Computed values

r2SCAN gives As2Bi3Ga7Sb2 in R3m a density of states within about 0.4 eV of the Fermi energy of 0.067 states/eV per atom. PBEsol predicts that the iron oxide FeO in P63mc (keeping the CoO lattice) (remark: doubtful) has a density of states within about 0.2 eV of the Fermi energy of 1.251 states/eV per atom, a Fermi velocity averaged over the Fermi surface of 1.782 10⁵ m/s and a maximum atom-resolved spin moment of 2.706 μB. Measurements on FeO (Fm-3m) find an ordered moment of 4.03 μB (for Fe, for the composition Fe₀.₉₉O, at 8 K, by neutron diffraction, on a powder). OFR2 gives the Co-Au-Al compound CoAu3Al4 in P-3m1 a density of states within about 0.2 eV of the Fermi energy of 0.504 states/eV per atom. SevenNet-0 (machine-learned potential) predicts that the Ta-Au compound Ta3Au5 in P4/mmm has a Hill-averaged shear modulus G_H of 22.20 GPa, a Young's modulus (Voigt–Reuss–Hill average) of 64.21 GPa, a second-order elastic constant C11 of 198.8 GPa, a second-order elastic constant C12 of 192.8 GPa, a second-order elastic constant C13 of 182.0 GPa and a second-order elastic constant C33 of 306.8 GPa. rev-vdW-DF2 gives ordered SnHgSe0.5Te1.5 in P3m1 a unit-cell edge length a of 4.441 angstrom, a cell parameter along the c axis of 17.53 angstrom, a mass per unit volume of 6.101 g/cc and an average nearest-neighbor distance ⟨d_NN⟩ of 2.847 angstrom. LDA gives Ba2Ca2AsBiS in I4mm (remark: doubtful: it includes the strain energy of another functional's geometry) a formation energy of -1.37 eV per atom. LDA predicts that the W-Ir-Co-Cu compound WIrCoCu in F-43m has a Fermi velocity averaged over the Fermi surface of 2.388 10⁵ m/s and an electron spin polarization in an energy window around E_F of 16.59 %. HSE06+D3 gives C3H5AuClN in P21/m (external pressure of 8 GPa) a longest center-to-vertex distance in the C coordination polyhedron of 1.150 angstrom and a relative volume change of -27.88 %. PBEsol+DMFT gives the Mn-Co-Pd-Pt compound MnCo2Pd4Pt in Fmm2 a theoretical band gap of 0.00 eV. GW (G0W0 from PBE) gives the mercury chloride HgCl2 in Pnma (+3% (100) biaxial strain) a theoretical band gap of 5.33 eV. Experiment gives unstrained HgCl2 (Pnma) a band gap of 4.4 eV. PBEsol predicts that the beryllium zinc telluride Be4ZnTe5 in R-3m has a formation energy of 0.05 eV per atom. vdW-DF3-opt1 gives C4H10O in P1 (external pressure of 1.5 GPa) a cell volume per atom of 6.6 Å^3/atom. When C4H10O (P1) at ambient pressure is measured, the volume is 7.99 Å³/atom (110 K, diffraction). MS1 predicts that the scandium oxide Sc6O in P-31m (-1.2% (0001) biaxial strain) has a density of states within about 0.2 eV of the Fermi energy of 1.441 states/eV per atom, an elastic strain energy of 3.842 meV per atom and an average in-plane stress (tensile positive) of -1.683 GPa. r2SCAN predicts that the zirconium sulfide Zr5S4 in I4/m (external pressure of 5 GPa) has a density of states within about 0.2 eV of the Fermi energy of 0.635 states/eV per atom. vdW-DF-cx gives the Au-Zn compound Au9Zn2 in C2/m a density of states within about 0.4 eV of the Fermi energy of 0.273 states/eV per atom. HSE06 gives Na2Se3Si in Cmc21 (+1% (001) biaxial strain) a longest center-to-vertex distance in the Na coordination polyhedron of 3.142 angstrom and a strain perpendicular to the (001) plane of -0.560 %. MACE-MPA-0 (machine-learned potential) gives La3Sb2Te in P-3m1 a lowest Γ-point phonon frequency excluding acoustic modes (imaginary reported as negative) of 66.29 cm^-1. HSE06 gives Na2MnSnO4 in P2/m (spins ferromagnetic) a theoretical band gap of 1.66 eV. EV93 gives the Sc-Co-Ag compound Sc4CoAg3 in P4/mmm (+3.6% [001] uniaxial strain) a density of states within about 0.2 eV of the Fermi energy of 0.839 states/eV per atom, an electron spin polarization in an energy window around E_F of 2.77 % and a maximum atom-resolved spin moment of 0.935 μB. SevenNet-l3i5 (machine-learned potential) predicts that the palladium silicide Pd3Si4 in C2/m has a cell volume per atom of 16.2 Å^3/atom. r2SCAN gives GeMoSiTaTi2 in Pm a unit-cell edge length a of 7.197 angstrom, a b lattice parameter of 3.508 angstrom, a cell parameter along the c axis of 7.367 angstrom, a mass per unit volume of 8.453 g/cc, an average nearest-neighbor distance ⟨d_NN⟩ of 2.571 angstrom and a lattice parameter β (conventional cell) of 90.73 deg. LDA gives Co4Fe3Ni in P-4m2 (at 6 GPa) (remark: doubtful) a density of states within about 0.2 eV of the Fermi energy of 1.675 states/eV per atom, an electron spin polarization in an energy window around E_F of 4.01 %, a maximum atom-resolved spin moment of 1.436 μB, a spin-orbit-induced magnetic anisotropy energy (positive for an easy axis) of -0.011 meV per atom, a magnetocrystalline anisotropy energy per unit volume (positive values favor an easy axis) of -0.176 MJ/m³ and a μ_orb of the most magnetic element of 0.044 μB. PBEsol gives NbRuMo4 in Cmmm a K_0 of 267 GPa. PBEsol gives the manganese selenide Mn3Se4 in P63/m (AFM, alternating (0001) planes) a density of states within about 0.4 eV of the Fermi energy of 0.600 states/eV per atom, a maximum atom-resolved spin moment of 3.053 μB and an E − E_FM (FM-initialized reference) of -90.66 meV per Mn atom. MS-B86bl predicts that MnAu2 in I4/mmm has a total magnetic moment per atom of 1.38 μB per atom. Experiment gives MnAu2 (I4/mmm) a saturation moment per atom of 1.16 μB (in a saturating field, field-induced ferromagnetic state, above 20 kOe). SOGGA predicts that BeCd5Se4Te2 in P3m1 has a K_0 of 50 GPa. RPA@r²SCAN gives K2InH5 in P4/mmm a formation energy of -0.06 eV per atom. PBEsol gives a sheet of NiCl2 a theoretical band gap of 0.97 eV. optB88-vdW gives the cesium lutetium cadmium selenide CsLuCdSe3 in Cmcm a conduction-band effective mass of 0.22 m0. r2SCAN gives galena (PbS) in Fm-3m a unit-cell edge length a of 5.974 angstrom, a mass per unit volume of 7.455 g/cc and an average nearest-neighbor distance ⟨d_NN⟩ of 2.987 angstrom. When it is measured, a = 5.936 Å (galena) and the density is 7.5 g/cm³ (cubic). LDA gives the U-Pd-Sn compound UPd2Sn2 in I4/mmm a total magnetic moment per atom of 0.00 μB per atom. r2SCAN gives the scandium telluride Sc3Te4 in I-43d a density of states within about 0.4 eV of the Fermi energy of 0.878 states/eV per atom.